KGdZnSe3 in No. 63 | r²SCAN+rVV10 | volume 27 Å³ per atom
NpO2(IO3)2 in P21/c | r²SCAN+rVV10 | volume 15 Å³ per atom
Ca3SnSe4 in Cmmm | r²SCAN+rVV10 | volume 26 Å³ per atom
NaTlB2Cl8 in No. 148 | r²SCAN+rVV10 | volume 23 Å³ per atom
C2H6S2 in No. 14 | r²SCAN+rVV10 | volume 11 Å³ per atom
HfTi2Ga4 in No. 139 | DFT-r2SCAN | volume 16 Å³ per atom
TlBiCdBr6 in No. 163 | r²SCAN+rVV10 | volume 35 Å³ per atom
La3AcCu2O8 in No. 99 | r²SCAN+U | volume 15 Å³ per atom
ThP2N4 in No. 5 | DFT-r2SCAN | volume 12 Å³ per atom
Tl2CeU3O12 in No. 166 | DFT-r2SCAN | volume 20 Å³ per atom
SrCo2AsP in No. 107 | DFT-r2SCAN | volume 17 Å³ per atom
NaLiTa2Se4 in P-3m1 | DFT-r2SCAN | volume 19 Å³ per atom
TaMnAl2 in No. 99 | DFT-r2SCAN | volume 14 Å³ per atom
HgScPuO6 in No. 163 | DFT-r2SCAN | volume 14 Å³ per atom
MgIn9Ga2 in No. 123 | DFT-r2SCAN | volume 24 Å³ per atom
Rb3HoY2Te6 in No. 12 | r²SCAN+rVV10 | volume 37 Å³ per atom
NbCoRuGa in No. 216 | DFT-r2SCAN | volume 14 Å³ per atom
Cs2Be2S3 in No. 15 | r²SCAN+rVV10 | volume 29 Å³ per atom
MgCu2Al in No. 194 | DFT-r2SCAN | volume 15 Å³ per atom
BaAu2BiSb in No. 129 | r²SCAN+rVV10 | volume 27 Å³ per atom
Na2GdTbO4 in No. 119 | DFT-r2SCAN | volume 14 Å³ per atom
Cs2RbPbF6 in No. 166 | DFT-r2SCAN | volume 24 Å³ per atom
Ti5ZnIn2 in No. 139 | DFT-r2SCAN | volume 18 Å³ per atom
Pd4Pt4Al in No. 139 | DFT-r2SCAN | volume 15 Å³ per atom
Tl4S3 in No. 14 | r²SCAN+rVV10 | volume 28 Å³ per atom [measured: volume = 27.92 Å³/atom (diffraction)]
Cs2ReF6 in No. 164 | DFT-r2SCAN | volume 19 Å³ per atom
FeWO4Cl in No. 129 | r²SCAN+U+rVV10 | volume 16 Å³ per atom
Na3Li3Ti2F12 in P-1 | r²SCAN+U | volume 12 Å³ per atom [measured: Na3Li3Ti2F12 (Ia-3d): volume = 12.20 Å³/atom (diffraction)]
AcCu2GeSi in No. 107 | DFT-r2SCAN | volume 19 Å³ per atom
V3Mo2Au in No. 123 | DFT-r2SCAN | volume 15 Å³ per atom
Ag5Au3 in I-4m2 | DFT-r2SCAN | volume 17 Å³ per atom
ErBiW2O9 in No. 62 | DFT-r2SCAN | volume 14 Å³ per atom [measured: volume = 13.79 Å³/atom (293 K, diffraction)]